compound & symmetry & system & lab value & functional & remark & result \\
\hline
HfSi2N4 & Cc & C substituting for N (site 1 of 4), 1 in 16 & - & PBE & - & largest spin moment on one atom 0.294 μB \\
KSe$_2$Ti (11$\bar{2}$0) & R3m & 3.7 Å film & - & PBE & - & largest spin moment on one atom 0.871 μB \\
Bi$_2$BrLaO$_4$ & P4/mmm & Sn on the Bi site (SnBi), 12.5% Sn & - & PBE & - & largest spin moment on one atom 0.313 μB \\
Ba$_3$Fe$_2$O$_9$Ti & P$\bar{3}$m1 & - & - & PBEsol & - & largest spin moment on one atom 3.217 μB \\
rutile CoF$_2$ & - & - & ordered moment 2.57 μB (rutile, powder, for Co, neutron diffraction) & LDA+U & - & largest spin moment on one atom 2.772 μB \\
CdMnTe$_2$ & R3m & - & - & PBE & not the ground state & largest spin moment on one atom 4.303 μB \\
rhombohedral LaFeO3 & R-3c & - & LaFeO3 (orthorhombic perovskite, Pnma): ordered moment 4.6 μB (for Fe) & PBE & - & largest spin moment on one atom 3.721 μB \\
Hg$_5$S$_4$Te & I$\bar{4}$m2 & Bi on the Te site (BiTe), 1 in 5 & - & HSE03 & - & largest spin moment on one atom 0.248 μB \\
β-H$_2$NiO$_2$ & - & isolated sheet, 2 layers & - & HSE03 & - & largest spin moment on one atom 1.725 μB \\
Br$_2$CoCrS$_2$ & Pmm2 & - & - & rVV10 & - & largest spin moment on one atom 2.571 μB \\
Ba$_2$LaO$_6$Ru & R$\bar{3}$ & - & Ba2LaO6Ru (P-1): ordered moment 1.96 μB (powder, for Ru, neutron diffraction) & PBEsol & doubtful & largest spin moment on one atom 1.498 μB \\
monoclinic NiO$_4$W & - & - & ordered moment 2.25 μB (for Ni, by neutron diffraction, on a single crystal) & r²SCAN & not the ground state & largest spin moment on one atom 1.645 μB \\
INi$_2$Pr$_2$ & P6$_3$/mmc & - & - & LDA & - & largest spin moment on one atom 2.189 μB \\
Cl$_2$Co & P$\bar{3}$m1 & isolated sheet, 2 layers & - & LDA (VWN)+U & - & largest spin moment on one atom 2.664 μB \\
MnNbO$_4$ & Cmmm & - & - & PBEsol & - & largest spin moment on one atom 3.014 μB \\
CaFe$_2$O$_{12}$Si$_4$ & C2 & - & - & PBEsol & not the ground state & largest spin moment on one atom 3.823 μB \\
Br$_6$CeLa & P$\bar{6}$ & - & - & PBEsol & - & largest spin moment on one atom 0.955 μB \\
ClCrO & - & isolated sheet & - & r²SCAN & - & largest spin moment on one atom 2.873 μB \\
CrLiSSe & R3m & - & - & r²SCAN & - & largest spin moment on one atom 3.108 μB \\
cubic spinel CuO$_4$Rh$_2$ & - & - & CuO4Rh2 (I41/amd): ordered moment 0.56 μB (for Cu, reduced by quantum fluctuations, at 4 K, by neutron diffraction, on a powder) & LDA & - & largest spin moment on one atom 0.116 μB \\
NbO$_4$V (100) & Imm2 & 3.9 Å film & - & PBEsol & - & largest spin moment on one atom 1.105 μB; density of states within about 0.2 eV of the Fermi level 0.221 states/eV per atom; spin polarisation near the Fermi level 95.83 % \\
M'-O$_4$TaY & - & neutral Y-on-Ta antisite defect (YTa), 24-atom cell & - & RPBE & - & largest spin moment on one atom 0.477 μB \\
LiMnF3 & P6322 & - & - & SCAN & not the ground state & largest spin moment on one atom 4.639 μB \\
brucite-type FeH$_2$O$_2$ & - & isolated sheet, 1 layer & - & r2SCAN+rVV10 & - & largest spin moment on one atom 3.675 μB \\